First-principles data

* Sc$_{4}$InYN$_{6}$ in C2/m: AM05 (remark: doubtful: it includes the strain energy of another functional's geometry) formation enthalpy -1.73 eV per atom
* BeS in P4$_{2}$/mnm, under uniaxial strain of +0.5% in the [001] direction: r2SCAN meta-GGA average Poisson strain -0.128 %
* Cu$_{2}$HgSiSe$_{4}$ in I$\bar{4}$2m, -3% biaxial strain parallel to (001): HSE06 hybrid DFT computed band gap 1.21 eV
* InPO$_{4}$ in C222$_{1}$: SevenNet-0+D3(BJ) (machine-learned potential) atomic volume 15.1 A^3/atom [observed: InPO4 (Cmcm): volume = 11.75 Å³/atom (diffraction)]
* YScO$_{4}$ in Cm: MACE-MPA-0 (machine-learned potential) (remark: without LO-TO splitting) highest Γ-point phonon frequency 856 1/cm
* In$_{5}$GaAs$_{6}$ in P31m: optB88-vdW (remark: doubtful: it includes the strain energy of another functional's geometry) enthalpy of mixing ΔH$_{mix}$ from the P63mc end members InAs and GaAs 4.821 meV/atom
* ordered Zn$_{0.5}$Hg$_{0.5}$Se$_{0.25}$Te$_{0.75}$ in P3m1: MACE-MPA-0 (machine-learned potential) (remark: without LO-TO splitting) highest Γ-point phonon frequency 175 1/cm
* Cu$_{2}$MgGeSe$_{4}$ in I$\bar{4}$2m, same cell size and shape as Cu$_{2}$CdGeSe$_{4}$: B3PW91 computed minimum direct energy gap 1.441 eV
* Sn$_{3}$S$_{2}$Se$_{4}$ in P3m1, under uniaxial strain of +1% in the [0001] direction: rVV10 strain energy per atom 0.213 meV/atom, σ$_{uniaxial}$ (tensile > 0) 0.260 GPa
* ordered CaCuAs$_{0.5}$Sb$_{0.5}$ in P$\bar{6}$m2, -2.4% biaxial strain parallel to (10$\bar{1}$0): r2SCAN meta-GGA (remark: without LO-TO splitting) highest Γ-point phonon frequency 249 1/cm
* Sc2Ru3Ir in R-3m, on the lattice of Sc2Fe3Ir: r2SCAN meta-GGA density of electronic states g(E) within roughly 0.2 eV on either side of the Fermi level 0.743 states/eV per atom
* WNbCSi in Pmm2: PET-MAD-S 1.6 (machine-learned potential) formation enthalpy -0.12 eV per atom